Relaxed structures from a DFT study of interstitial Ni in CeO2 (Fm-3m)

They can include metastable forms and reference structures, such as a clean host or a free molecule. Learned potentials proposed many of the starting structures, and made any amorphous part.

A periodic cell (Ce20NiO40, charge +2), relaxed in r2SCAN with forces of up to 0.19 eV/Å left:
61
Lattice="-2.7188 5.4377 8.1565 8.1565 5.4377 2.7188 -8.1565 5.4377 -2.7188" pbc="T T T"
O -4.108 6.783 -1.366
O -4.108 4.072 -1.319
O -6.788 6.783 -1.34
Ce -2.719 2.718 -0.016
Ce -5.43 5.444 -0.032
Ce -2.723 8.158 -0.021
O -4.09 4.125 1.343
O 1.374 4.075 1.299
O -1.416 6.811 1.34
O -4.015 9.537 1.334
O -1.335 9.525 1.325
O 1.343 9.532 1.301
O -1.394 4.103 1.395
O -4.149 6.816 1.353
O 1.339 6.797 1.381
O -7.076 7.101 1.499
Ce 0.009 2.735 2.545
Ce -2.768 5.475 2.673
Ce 2.739 5.46 2.7
Ni -8.16 8.154 2.7
Ce -0.026 8.153 2.686
Ce -5.341 8.284 2.712
Ce -2.715 10.875 2.684
O -9.243 9.208 3.9
O 1.495 4.25 4.039
O 4.08 6.843 4.033
O 6.822 6.8 4.003
O 1.348 9.637 4.027
O -1.488 12.072 4.048
O -4.148 12.236 4.036
O -1.392 6.674 4.052
O -4.169 6.792 4.061
O 1.359 6.925 4.073
O -1.357 9.387 4.057
O -4.013 9.514 4.082
O -6.676 9.674 4.074
O -1.07 3.778 4.225
Ce 0.102 5.558 5.422
Ce -2.737 8.095 5.435
Ce 2.727 8.214 5.401
Ce -0.107 10.752 5.418
Ce -5.449 10.874 5.427
Ce -2.821 13.467 5.408
O 1.064 12.532 6.613
O -1.354 6.675 6.809
O -4.074 6.752 6.775
O 1.351 6.925 6.779
O -1.366 9.385 6.762
O -4.089 9.472 6.802
O 4.161 9.517 6.775
O 1.389 9.639 6.785
O -1.503 12.059 6.797
O -4.149 12.211 6.782
Ce 0.022 8.158 8.148
Ce -2.746 10.85 8.138
Ce 2.766 10.835 8.166
Ce -0.016 13.58 8.292
O 1.389 12.211 9.444
O 1.408 9.501 9.494
O 4.144 9.495 9.485
Ce 5.42 10.871 10.868

A periodic cell (Ce20NiO40, charge +2, atomic moments summing to 1.9 μB), relaxed in r2SCAN with forces of up to 0.23 eV/Å left:
61
Lattice="-2.7188 5.4377 8.1565 8.1565 5.4377 2.7188 -8.1565 5.4377 -2.7188" pbc="T T T"
O -6.791 6.783 -1.375
Ce -2.723 2.718 -0.019
Ce -5.438 5.454 -0.02
Ce -2.722 8.155 -0.02
O -4.079 4.096 1.327
O 1.375 4.078 1.281
O -4.08 6.789 1.344
O -1.381 6.806 1.341
O -1.343 9.533 1.335
O 1.346 9.528 1.337
O -1.378 4.093 1.355
O 1.338 6.796 1.399
O -6.873 7 1.419
O -4.003 9.533 1.357
Ce 0.04 2.756 2.57
Ce -2.72 5.44 2.697
Ce 2.733 5.446 2.706
Ni -8.16 8.155 2.699
Ce -5.31 8.194 2.678
Ce -0.02 8.175 2.691
Ce -2.701 10.895 2.704
O -6.88 9.439 3.889
O 1.457 4.186 3.983
O -1.387 6.79 4.046
O -9.446 9.311 3.98
O -1.389 9.514 4.046
O 1.363 9.585 4.05
O -4.071 12.221 4.046
O -1.17 3.999 4.139
O -4.12 6.787 4.068
O 4.097 6.813 4.061
O 6.811 6.795 4.075
O 1.358 6.893 4.081
O -4.092 9.528 4.073
O -1.283 12.309 4.228
Ce 0.033 5.573 5.389
Ce -2.75 8.135 5.434
Ce 2.745 8.177 5.402
Ce -0.039 10.739 5.448
Ce -5.463 10.855 5.413
Ce -2.853 13.555 5.44
O 1.164 12.311 6.698
O -1.369 6.727 6.787
O -4.084 6.779 6.791
O 1.383 6.798 6.79
O -1.365 9.419 6.756
O -6.817 9.517 6.762
O -4.104 9.498 6.776
O 1.381 9.52 6.791
O 4.114 9.524 6.769
O -6.821 12.217 6.783
O -4.16 12.216 6.761
O -1.463 12.125 6.854
Ce 0.014 8.136 8.146
Ce -2.74 10.866 8.131
Ce 2.715 10.87 8.141
Ce -0.046 13.555 8.267
O 1.374 9.506 9.496
O 4.074 9.523 9.494
O 1.372 12.218 9.481
Ce 5.432 10.857 10.856

A periodic cell (Ce20NiO40, charge +4), relaxed in r2SCAN with forces of up to 0.12 eV/Å left:
61
Lattice="-2.7188 5.4377 8.1565 8.1565 5.4377 2.7188 -8.1565 5.4377 -2.7188" pbc="T T T"
O -6.755 6.797 -1.458
Ce -2.72 2.717 -0.003
Ce -5.399 5.418 -0.026
Ce -2.719 8.156 -0.002
Ce -0.029 5.394 0.053
O -6.641 6.607 1.216
O -4.053 4.052 1.339
O 1.333 6.788 1.308
O -4.132 9.523 1.336
O -1.337 4.056 1.41
O 1.384 4.085 1.404
O 4.064 4.123 1.355
O -3.976 6.772 1.368
O -1.347 6.751 1.359
O -1.418 9.48 1.362
O -6.962 9.156 1.523
O 1.318 9.512 1.452
Ce 0.084 2.623 2.555
Ce -2.729 5.435 2.681
Ce 2.744 5.476 2.663
Ce 8.115 5.457 2.741
Ce -5.283 8.075 2.661
Ce -0.039 8.116 2.708
Ni -8.154 8.154 2.714
Ce -2.779 10.818 2.671
O -7.141 9.341 3.889
O 1.351 6.67 4.049
O 4.075 6.777 4.04
O -4.135 6.777 4.095
O -1.426 6.772 4.067
O 6.767 6.756 4.141
O 1.359 9.347 4.105
O -4.164 9.522 4.082
O -1.408 9.54 4.054
O -3.992 12.23 4.07
O -9.673 9.71 4.213
O -1.016 12.402 4.258
O -1.174 3.91 4.398
Ce 2.758 8.119 5.41
Ce 0.073 10.682 5.365
Ce -0.074 5.628 5.506
Ce -2.758 8.192 5.46
Ce -5.376 10.933 5.481
Ce -2.872 13.675 5.49
O 1.181 12.396 6.471
O -1.186 12.598 6.621
O -6.769 9.556 6.728
O -4.105 6.82 6.811
O 1.409 6.768 6.817
O -1.359 6.966 6.765
O -4.077 9.533 6.832
O 1.426 9.537 6.805
O 4.136 9.536 6.776
O -1.351 9.643 6.82
O -4.021 12.228 6.815
O -6.736 12.27 6.789
Ce 0.039 8.196 8.162
Ce 2.728 10.878 8.189
Ce -0.085 13.687 8.314
O 3.975 9.539 9.502
O 1.336 12.257 9.461

A periodic cell (Ce20NiO40, charge +4, atomic moments summing to 1.9 μB), relaxed in r2SCAN with forces of up to 0.17 eV/Å left:
61
Lattice="-2.7188 5.4377 8.1565 8.1565 5.4377 2.7188 -8.1565 5.4377 -2.7188" pbc="T T T"
O -6.772 6.791 -1.355
Ce -2.73 2.723 -0.012
Ce -5.411 5.421 -0.005
Ce -0.031 5.434 0.02
Ce -2.708 8.167 -0.009
O -4.076 4.058 1.329
O -1.353 4.085 1.322
O 1.331 6.795 1.302
O -1.389 9.51 1.347
O 1.365 4.103 1.402
O 4.062 4.106 1.364
O -6.78 6.758 1.449
O -4.041 6.768 1.361
O -1.366 6.777 1.354
O 4.047 6.809 1.361
O -4.105 9.522 1.359
O 1.337 9.535 1.407
O -7.012 9.233 1.515
Ce -0.006 2.728 2.541
Ce -2.705 5.42 2.717
Ce 2.739 5.451 2.692
Ni -8.017 8.004 2.683
Ce -5.227 8.103 2.727
Ce -0.038 8.139 2.695
Ce -2.746 10.855 2.684
O -7.065 9.227 3.871
O 1.348 6.692 4.041
O -1.4 4.137 4.11
O -4.048 6.787 4.104
O 4.074 6.772 4.06
O 6.772 6.779 4.115
O -1.379 6.861 4.078
O 1.368 9.427 4.079
O -4.137 9.539 4.093
O -9.616 9.627 4.097
O -1.399 9.571 4.063
O -3.983 12.249 4.064
O -1.088 12.454 4.231
Ce -0.099 5.569 5.442
Ce 2.745 8.104 5.411
Ce 0.042 10.631 5.439
Ce -2.825 13.717 5.425
Ce -2.741 8.18 5.475
Ce -5.38 10.93 5.472
O -1.093 12.499 6.597
O -6.794 9.562 6.74
O 1.365 12.2 6.71
O 1.394 6.683 6.806
O -4.101 6.824 6.812
O -1.364 6.888 6.81
O 1.368 9.423 6.811
O 4.037 9.538 6.766
O -4.089 9.554 6.801
O -1.372 9.588 6.841
O -6.743 12.253 6.806
O -3.994 12.262 6.789
Ce -2.738 5.452 8.148
Ce 0.029 8.144 8.188
Ce 2.708 10.879 8.167
Ce -0.049 13.643 8.313
O 4.01 9.556 9.492

A periodic cell (Ce20NiO40), relaxed in r2SCAN with forces of up to 0.15 eV/Å left:
61
Lattice="-2.7188 5.4377 8.1565 8.1565 5.4377 2.7188 -8.1565 5.4377 -2.7188" pbc="T T T"
O -6.787 6.776 -1.385
O -4.085 6.794 -1.348
Ce -2.735 2.703 -0.017
Ce -5.443 5.432 0.006
Ce -2.72 8.146 0.005
O -4.077 4.06 1.34
O 1.358 4.064 1.315
O -1.365 4.065 1.351
O 4.06 4.069 1.372
O -6.773 6.799 1.363
O -4.043 6.761 1.365
O -1.352 6.79 1.358
O 1.345 6.781 1.386
O 4.069 6.788 1.382
O -4.039 9.498 1.38
O -1.352 9.504 1.359
O 1.36 9.5 1.395
Ni -8.068 8.537 2.529
Ce 0.017 2.685 2.579
Ce -2.692 5.411 2.722
Ce 2.712 5.419 2.741
Ce -5.333 8.107 2.715
Ce -0.003 8.171 2.709
Ce -2.709 10.881 2.729
O 1.388 4.064 4.029
O -6.92 9.386 3.957
O -1.299 4.036 4.136
O -4.051 6.784 4.082
O -1.37 6.823 4.069
O 1.362 6.838 4.097
O 4.083 6.79 4.095
O 6.786 6.778 4.062
O -9.594 9.546 4.131
O -4.112 9.515 4.098
O -1.378 9.529 4.073
O 1.361 9.522 4.094
O -4.071 12.221 4.083
O -1.304 12.259 4.111
Ce 2.744 8.162 5.432
Ce 0.007 10.847 5.444
Ce -5.449 10.864 5.449
Ce -0.022 5.623 5.453
Ce -2.738 8.178 5.45
Ce -2.778 13.582 5.46
O -4.09 6.8 6.786
O 1.377 6.775 6.825
O -1.368 6.854 6.794
O -6.797 9.515 6.759
O -4.086 9.512 6.8
O -1.357 9.527 6.784
O 1.37 9.471 6.803
O 4.096 9.51 6.782
O -4.109 12.214 6.795
O -1.378 12.235 6.823
O 1.369 12.162 6.811
Ce -2.715 10.883 8.15
Ce -2.728 16.282 8.136
Ce 0.015 8.171 8.168
Ce 2.703 10.872 8.156
Ce -0.03 13.565 8.198
O 4.025 9.5 9.511

A periodic cell (Ce20NiO40, atomic moments summing to 1.9 μB), relaxed in r2SCAN with forces of up to 0.22 eV/Å left:
61
Lattice="-2.7188 5.4377 8.1565 8.1565 5.4377 2.7188 -8.1565 5.4377 -2.7188" pbc="T T T"
O -4.087 4.057 -1.354
O -6.794 6.775 -1.378
O -4.093 6.787 -1.355
Ce -2.72 2.697 -0.002
Ce -5.44 5.433 0.002
Ce -2.717 8.13 -0.003
O -1.349 4.053 1.347
O -1.345 6.787 1.349
O -1.36 9.506 1.347
O -4.069 4.065 1.356
O 1.369 4.065 1.362
O 4.08 4.067 1.367
O -6.79 6.777 1.357
O -4.056 6.766 1.36
O 1.358 6.774 1.372
O 4.072 6.767 1.382
O -4.069 9.489 1.363
O 1.352 9.503 1.352
Ce 0.006 2.671 2.633
Ce -2.692 5.411 2.711
Ce 2.721 5.409 2.745
Ce -5.353 8.105 2.721
Ce -0.006 8.183 2.688
Ni -8.158 8.759 2.717
Ce -2.72 10.87 2.719
O 6.804 6.766 4.049
O -9.492 9.445 4.036
O -1.323 4.008 4.098
O 1.335 4.012 4.114
O -4.059 6.776 4.078
O -1.362 6.836 4.059
O 1.376 6.838 4.072
O 4.087 6.786 4.09
O -6.833 9.442 4.052
O -4.085 9.503 4.085
O -1.368 9.518 4.067
O 1.368 9.518 4.066
O -4.095 12.216 4.073
O -1.364 12.212 4.064
Ce -0.002 5.735 5.438
Ce -2.745 8.184 5.442
Ce 2.746 8.183 5.428
Ce -5.461 10.849 5.438
Ce 0.002 10.851 5.434
Ce -2.806 13.545 5.431
O -4.088 6.785 6.781
O -1.378 6.839 6.8
O 1.365 6.834 6.811
O -4.089 9.503 6.797
O -1.367 9.522 6.803
O 1.368 9.515 6.799
O 4.084 9.504 6.784
O -4.099 12.204 6.79
O -1.365 12.214 6.793
O 1.364 12.208 6.808
Ce 2.717 10.868 8.149
Ce -2.718 16.281 8.122
Ce 0.008 8.184 8.177
Ce -2.718 10.871 8.151
Ce -0.006 13.546 8.238
O 4.067 9.49 9.505

A periodic cell (Ce20NiO40, charge +1, atomic moments summing to 1 μB), relaxed in r2SCAN with forces of up to 0.26 eV/Å left:
61
Lattice="-2.7188 5.4377 8.1565 8.1565 5.4377 2.7188 -8.1565 5.4377 -2.7188" pbc="T T T"
O -4.084 4.06 -1.354
O -6.797 6.772 -1.382
O -4.089 6.784 -1.357
Ce -2.719 2.695 -0.004
Ce -5.441 5.431 0.002
Ce -2.718 8.134 -0.002
O -1.356 4.058 1.349
O -1.349 6.785 1.349
O -1.355 9.505 1.343
O 1.347 9.503 1.348
O -4.064 4.066 1.36
O 1.372 4.069 1.366
O 4.077 4.067 1.372
O -6.791 6.779 1.356
O -4.051 6.765 1.363
O 1.358 6.773 1.375
O 4.069 6.766 1.388
O -4.071 9.496 1.362
Ce 0.003 2.673 2.629
Ce -2.691 5.409 2.711
Ce 2.722 5.409 2.744
Ce -5.35 8.108 2.722
Ce -0.008 8.185 2.689
Ni -8.157 8.768 2.716
Ce -2.712 10.87 2.719
O 6.808 6.764 4.042
O -9.49 9.445 4.038
O -6.833 9.441 4.05
O -1.323 4.006 4.099
O 1.336 4.009 4.112
O -4.056 6.772 4.075
O -1.365 6.834 4.058
O 1.378 6.836 4.07
O 4.086 6.783 4.088
O -4.086 9.508 4.086
O -1.367 9.515 4.07
O 1.365 9.519 4.068
O -4.1 12.212 4.077
O -1.363 12.213 4.065
Ce 0.001 5.733 5.434
Ce -2.751 8.188 5.442
Ce 2.746 8.184 5.426
Ce -5.463 10.842 5.439
Ce -0.002 10.852 5.435
Ce -2.802 13.546 5.432
O -4.083 6.781 6.783
O -1.378 6.838 6.8
O 1.364 6.833 6.816
O -4.094 9.503 6.792
O -1.366 9.517 6.801
O 1.366 9.514 6.798
O 4.085 9.506 6.782
O -4.106 12.203 6.787
O -1.365 12.214 6.796
O 1.364 12.21 6.802
Ce -2.718 10.865 8.149
Ce -2.719 16.28 8.124
Ce 0.006 8.19 8.184
Ce 2.711 10.871 8.152
Ce -0.001 13.545 8.239
O 4.071 9.495 9.507

A periodic cell (Ce20NiO40, charge +3, atomic moments summing to 1 μB), relaxed in r2SCAN with forces of up to 0.21 eV/Å left:
61
Lattice="-2.7188 5.4377 8.1565 8.1565 5.4377 2.7188 -8.1565 5.4377 -2.7188" pbc="T T T"
O -6.773 6.792 -1.421
Ce -2.718 2.719 -0.002
Ce -5.407 5.422 0.002
Ce -0.023 5.421 0.025
Ce -2.719 8.155 -0.004
O -4.059 4.037 1.341
O -1.337 4.064 1.345
O -6.656 6.627 1.304
O 1.339 6.782 1.314
O 1.38 4.091 1.399
O 4.052 4.109 1.354
O -3.981 6.761 1.371
O -1.333 6.764 1.359
O 4.056 6.81 1.368
O -4.137 9.5 1.357
O -1.409 9.488 1.353
O 1.336 9.52 1.415
O -7.018 9.186 1.524
Ce 0.04 2.679 2.553
Ce -2.698 5.412 2.723
Ce 2.742 5.452 2.688
Ce 8.126 5.451 2.711
Ce -5.294 8.034 2.699
Ce -0.025 8.147 2.703
Ni -8.157 8.157 2.715
Ce -2.763 10.827 2.678
O -7.113 9.274 3.9
O 1.349 6.671 4.048
O -4.044 6.784 4.1
O 4.076 6.758 4.067
O 6.773 6.762 4.129
O -1.378 6.869 4.07
O 1.367 9.375 4.093
O -4.166 9.518 4.08
O -1.397 9.599 4.06
O -9.657 9.684 4.129
O -3.989 12.23 4.071
O -1.376 4.121 4.186
O -1.043 12.475 4.251
Ce 2.742 8.105 5.413
Ce 0.092 10.71 5.404
Ce -0.092 5.602 5.467
Ce -2.74 8.207 5.46
Ce -5.393 10.923 5.472
Ce -2.864 13.715 5.451
O -1.138 12.564 6.626
O -6.772 9.548 6.74
O 1.377 12.19 6.685
O 1.397 6.712 6.809
O -4.098 6.836 6.81
O -1.367 6.936 6.777
O 1.377 9.443 6.798
O 4.044 9.528 6.769
O -4.076 9.554 6.802
O -1.349 9.64 6.822
O -4.018 12.249 6.795
O -6.748 12.261 6.798
Ce 2.697 10.897 8.146
Ce 0.026 8.165 8.165
Ce -0.041 13.633 8.317
O 3.982 9.55 9.5

A periodic cell (Ce20NiO40, charge +3, atomic moments summing to 2.9 μB), relaxed in r2SCAN with forces of up to 0.11 eV/Å left:
61
Lattice="-2.7188 5.4377 8.1565 8.1565 5.4377 2.7188 -8.1565 5.4377 -2.7188" pbc="T T T"
O -6.785 6.785 -1.372
Ce -2.722 2.718 -0.02
Ce -5.431 5.44 -0.016
Ce -2.722 8.155 -0.019
O -4.073 4.08 1.332
O -1.356 4.09 1.337
O 1.372 4.087 1.346
O -4.075 6.781 1.348
O -1.368 6.794 1.331
O 1.341 6.787 1.336
O -4.075 9.529 1.348
O -1.369 9.52 1.331
O 1.34 9.526 1.333
O -6.873 6.877 1.424
Ce 0.008 2.718 2.563
Ce -2.717 5.433 2.689
Ce 2.724 5.433 2.705
Ni -8.158 8.158 2.698
Ce -5.305 8.154 2.709
Ce -0.026 8.157 2.679
Ce -2.719 10.877 2.69
O -1.379 6.798 4.048
O 1.366 6.797 4.043
O -9.446 9.434 3.974
O -6.892 9.428 3.974
O -1.38 9.519 4.049
O 1.365 9.518 4.045
O -4.072 12.224 4.043
O -1.275 4 4.135
O 1.284 3.998 4.137
O -4.088 6.785 4.076
O 4.084 6.792 4.054
O 6.8 6.783 4.057
O -4.091 9.525 4.076
O -1.271 12.322 4.143
Ce -0.004 5.582 5.415
Ce -2.743 8.156 5.443
Ce 2.737 8.156 5.394
Ce -0.003 10.73 5.422
Ce -5.444 10.872 5.428
Ce -2.857 13.595 5.409
O -1.293 12.311 6.702
O 1.268 12.312 6.701
O -4.09 6.794 6.786
O -1.372 6.794 6.792
O 1.373 6.793 6.788
O -6.806 9.529 6.779
O -4.09 9.52 6.782
O -1.373 9.514 6.794
O 1.373 9.514 6.789
O 4.083 9.525 6.761
O -6.794 12.229 6.787
O -4.088 12.22 6.77
Ce -2.73 10.878 8.132
Ce 2.711 10.878 8.147
Ce 0.02 8.155 8.159
Ce -0.015 13.593 8.273
O 1.362 9.518 9.506
O 4.069 9.53 9.489
O 1.349 12.221 9.5
Ce 5.425 10.872 10.853

A periodic cell (Ce20NiO40, charge +6), relaxed in r2SCAN with forces of up to 0.39 eV/Å left:
61
Lattice="-2.7188 5.4377 8.1565 8.1565 5.4377 2.7188 -8.1565 5.4377 -2.7188" pbc="T T T"
O -6.761 6.777 -1.332
Ce -2.719 2.717 0
Ce -5.4 5.407 -0.04
Ce -0.038 5.41 0.035
Ce -2.717 8.157 -0.005
O -4.072 4.082 1.32
O 1.329 6.779 1.322
O 1.324 9.532 1.323
O -1.357 4.097 1.393
O 1.393 4.09 1.391
O -4.103 6.774 1.357
O -1.393 6.793 1.351
O -4.106 9.532 1.358
O -1.393 9.52 1.351
O -6.921 6.926 1.493
Ce 0.022 2.715 2.528
Ce -2.752 5.466 2.676
Ce 2.756 5.462 2.686
Ce 8.117 5.464 2.748
Ce -5.253 8.15 2.731
Ni -8.16 8.159 2.714
Ce -0.045 8.155 2.685
Ce -2.756 10.847 2.679
O -6.982 9.35 3.907
O -9.398 9.391 3.944
O 1.369 6.783 4.036
O 4.086 6.792 4.045
O 1.367 9.521 4.037
O -4.035 12.22 4.046
O -4.115 6.78 4.105
O -1.398 6.786 4.067
O 6.8 6.772 4.107
O -4.126 9.531 4.108
O -1.403 9.532 4.065
O -1.193 3.93 4.241
O 1.224 3.93 4.214
O -1.189 12.391 4.232
Ce -0.003 5.659 5.437
Ce 2.753 8.153 5.391
Ce 0.005 10.656 5.435
Ce -2.91 13.598 5.426
Ce -2.751 8.159 5.475
Ce -5.402 10.904 5.472
O -1.217 12.39 6.648
O 1.21 12.365 6.649
O -4.085 6.795 6.826
O -1.368 6.795 6.831
O 1.402 6.779 6.803
O -6.797 9.538 6.757
O -4.084 9.519 6.83
O -1.37 9.535 6.835
O 1.404 9.52 6.801
O 4.122 9.533 6.758
O -6.763 12.231 6.8
O -4.049 12.211 6.794
Ce 0.046 8.158 8.181
Ce 2.753 10.85 8.188
Ce -0.02 13.593 8.341
O 1.39 9.522 9.518
O 4.099 9.54 9.511
O 1.356 12.214 9.486

A periodic cell (Ce20NiO40, charge +6, atomic moments summing to 1.8 μB), relaxed in r2SCAN with forces of up to 0.20 eV/Å left:
61
Lattice="-2.7188 5.4377 8.1565 8.1565 5.4377 2.7188 -8.1565 5.4377 -2.7188" pbc="T T T"
O -6.758 6.803 -1.446
Ce -5.404 5.368 -0.065
Ce -2.721 2.719 -0.007
Ce -0.044 5.429 0.023
Ce -2.717 8.157 0.001
Ce -0.043 0.072 0.058
O -6.702 6.611 1.227
O -4.059 4.05 1.316
O -1.389 6.783 1.343
O 1.305 6.77 1.325
O -1.337 4.098 1.395
O 1.415 4.104 1.39
O -4.058 6.752 1.357
O -4.107 9.503 1.357
O -1.403 9.521 1.359
O 1.318 9.514 1.43
O -6.934 9.187 1.588
Ce 0.096 2.739 2.493
Ce -2.752 5.442 2.669
Ce 2.767 5.437 2.694
Ce -5.255 8.083 2.682
Ni -8.155 8.152 2.712
Ce -0.064 8.151 2.696
Ce -2.763 10.816 2.674
O -7.457 9.393 3.934
O 1.359 6.692 4.017
O -1.438 6.8 4.04
O 4.089 6.762 4.041
O -4.128 6.777 4.099
O 6.79 6.8 4.15
O 1.356 9.354 4.11
O -4.229 9.52 4.088
O -1.43 9.555 4.085
O -3.934 12.227 4.064
O -9.629 9.692 4.198
O -0.704 12.357 4.217
O -1.181 3.854 4.374
Ce -0.07 5.717 5.413
Ce 2.776 8.111 5.395
Ce -2.779 8.203 5.473
Ce 0.079 10.6 5.454
Ce -5.394 10.925 5.481
Ce -2.901 13.668 5.472
O 1.193 12.455 6.5
O -1.212 12.564 6.56
O -6.792 9.515 6.721
O -4.097 6.826 6.831
O 1.432 6.755 6.789
O -1.357 6.952 6.759
O -4.085 9.55 6.831
O 1.441 9.512 6.833
O 4.131 9.537 6.769
O -1.357 9.619 6.848
O -6.751 12.232 6.791
O -4.047 12.242 6.799
Ce 0.061 8.165 8.17
Ce 2.749 10.877 8.198
Ce -0.09 13.568 8.382
O 1.393 9.526 9.526
O 4.053 9.562 9.513
O 1.336 12.209 9.478

A periodic cell (Ce20NiO40, charge +6, atomic moments summing to 3.6 μB), relaxed in r2SCAN with forces of up to 0.12 eV/Å left:
61
Lattice="-2.7188 5.4377 8.1565 8.1565 5.4377 2.7188 -8.1565 5.4377 -2.7188" pbc="T T T"
O -4.088 4.085 -1.342
O -6.784 6.785 -1.326
Ce -2.722 2.717 -0.018
Ce -5.387 5.41 -0.031
Ce -0.05 5.389 0.048
Ce -2.72 8.155 -0.019
O -4.074 4.117 1.334
O -1.379 6.781 1.34
O 1.342 6.79 1.275
O -1.379 9.521 1.335
O 1.34 9.525 1.284
O -4.101 9.582 1.318
O 1.373 4.081 1.409
O -6.813 6.709 1.382
O -4.057 6.825 1.351
O -1.359 4.076 1.469
O -7.003 9.25 1.564
Ce 0.019 2.657 2.537
Ce 2.766 5.484 2.634
Ce -2.772 5.484 2.682
Ce 8.1 5.463 2.714
Ce -0.042 8.123 2.657
Ni -8.167 8.166 2.71
Ce -5.211 8.243 2.697
Ce -2.714 10.885 2.672
O -6.954 7.01 3.558
O 1.394 6.731 4.015
O 4.095 6.827 3.994
O 6.802 6.787 4.023
O -1.397 9.44 4.04
O 1.347 9.439 4.004
O -9.498 9.598 3.999
O -4.1 12.202 4.02
O -1.293 12.256 4.021
O -1.387 6.718 4.068
O -4.139 6.8 4.08
O -6.874 9.498 4.101
O -4.068 9.545 4.098
O -1.218 3.871 4.555
Ce 2.752 8.174 5.37
Ce -0.06 10.633 5.351
Ce -5.45 10.864 5.448
Ce -2.955 13.5 5.418
Ce 0.057 5.688 5.481
Ce -2.76 8.139 5.464
O -1.167 12.501 6.563
O -4.086 6.757 6.784
O -1.355 6.869 6.831
O 1.39 6.874 6.796
O -4.1 9.483 6.844
O 4.132 9.51 6.756
O -1.399 9.581 6.82
O 1.38 9.598 6.767
O -6.784 12.228 6.783
O -4.063 12.163 6.8
Ce 0.037 8.189 8.176
Ce 2.768 10.828 8.154
Ce -0.023 13.647 8.308
O 1.355 12.232 9.369
O 1.376 9.529 9.496
O 4.057 9.486 9.486

A periodic cell (Ce20NiO40, charge +5, atomic moments summing to 0.9 μB), relaxed in r2SCAN with forces of up to 0.31 eV/Å left:
61
Lattice="-2.7188 5.4377 8.1565 8.1565 5.4377 2.7188 -8.1565 5.4377 -2.7188" pbc="T T T"
O -6.75 6.796 -1.454
Ce -2.719 2.718 -0.004
Ce -5.386 5.404 -0.034
Ce -2.721 8.156 -0.002
Ce -0.025 5.399 0.051
O -6.641 6.592 1.2
O -4.055 4.055 1.337
O 1.335 6.785 1.305
O -4.131 9.526 1.341
O -1.343 4.055 1.418
O 1.383 4.089 1.409
O 4.069 4.125 1.356
O -1.35 6.749 1.356
O -3.982 6.77 1.373
O -1.415 9.477 1.36
O 1.313 9.514 1.448
O -6.961 9.111 1.526
Ce 0.081 2.635 2.523
Ce -2.728 5.431 2.69
Ce 2.744 5.471 2.662
Ce 8.104 5.471 2.748
Ce -5.253 8.088 2.676
Ce -0.04 8.109 2.703
Ni -8.156 8.156 2.715
Ce -2.772 10.816 2.675
O -7.178 9.343 3.895
O 1.36 6.666 4.05
O 4.087 6.777 4.037
O -4.132 6.779 4.098
O -1.423 6.776 4.066
O 6.774 6.751 4.131
O 1.357 9.348 4.105
O -4.173 9.526 4.085
O -1.408 9.537 4.056
O -3.985 12.222 4.066
O -9.673 9.721 4.231
O -0.979 12.405 4.254
O -1.173 3.914 4.445
Ce 2.768 8.117 5.407
Ce 0.065 10.655 5.375
Ce -0.063 5.657 5.493
Ce -2.768 8.196 5.462
Ce -5.385 10.931 5.475
Ce -2.902 13.662 5.474
O 1.175 12.397 6.424
O -1.194 12.639 6.623
O -6.775 9.56 6.738
O -4.101 6.818 6.812
O 1.409 6.775 6.814
O -1.356 6.964 6.764
O -4.087 9.534 6.833
O 1.423 9.534 6.804
O 4.132 9.532 6.772
O -1.358 9.647 6.819
O -4.026 12.223 6.81
O -6.74 12.271 6.791
Ce 0.039 8.202 8.169
Ce 2.727 10.88 8.181
Ce -0.079 13.677 8.346
O 3.981 9.54 9.497
O 1.342 12.255 9.452

A periodic cell (Ce20NiO40, charge +5, atomic moments summing to 2.8 μB), relaxed in r2SCAN with forces of up to 0.14 eV/Å left:
61
Lattice="-2.7188 5.4377 8.1565 8.1565 5.4377 2.7188 -8.1565 5.4377 -2.7188" pbc="T T T"
O -6.774 6.78 -1.366
O -4.038 6.805 -1.345
Ce -2.718 2.718 -0.003
Ce -5.405 5.415 -0.014
Ce -0.031 5.428 0.025
Ce -2.716 8.157 -0.004
O -4.071 4.068 1.326
O -1.351 4.078 1.345
O 1.341 6.783 1.314
O -1.396 9.506 1.343
O 1.379 4.09 1.398
O -6.751 6.739 1.424
O -4.043 6.765 1.365
O -1.362 6.776 1.354
O 4.071 6.793 1.367
O -4.125 9.511 1.361
O 1.338 9.53 1.368
O -7.035 9.241 1.53
Ce 0.016 2.715 2.541
Ce -2.717 5.44 2.703
Ce 2.749 5.443 2.69
Ce 8.121 5.461 2.737
Ni -8.135 8.133 2.705
Ce -5.261 8.095 2.735
Ce -0.037 8.154 2.686
Ce -2.761 10.841 2.674
O -7.091 9.256 3.895
O 1.365 6.721 4.037
O -9.576 9.587 4.021
O -4.048 6.787 4.103
O 4.082 6.775 4.063
O 6.792 6.764 4.108
O -1.371 6.868 4.072
O 1.36 9.449 4.058
O -4.149 9.525 4.096
O -1.403 9.59 4.066
O -4.011 12.226 4.055
O -1.382 4.127 4.151
O -1.087 12.493 4.248
Ce -0.048 5.634 5.427
Ce 2.741 8.13 5.397
Ce 0.045 10.671 5.439
Ce -2.886 13.657 5.41
Ce -2.742 8.179 5.473
Ce -5.395 10.912 5.479
O -1.117 12.52 6.615
O 1.382 12.188 6.716
O 1.4 6.717 6.805
O -4.086 6.806 6.823
O -1.363 6.863 6.814
O 1.368 9.441 6.798
O -6.792 9.547 6.762
O -4.082 9.537 6.807
O 4.049 9.528 6.764
O -1.364 9.591 6.832
O -4.024 12.24 6.789
Ce 0.037 8.155 8.185
Ce 2.72 10.87 8.163
Ce -0.015 13.596 8.334
O 1.363 9.534 9.515
O 4.046 9.55 9.504
